1. Rb2NiF6 (Fm-3m, no. 225): MACE-MPA-0 (machine-learned potential) cell volume per atom 18.3 A^3/atom; vs lab value: volume = 16.83 Å³/atom (diffraction)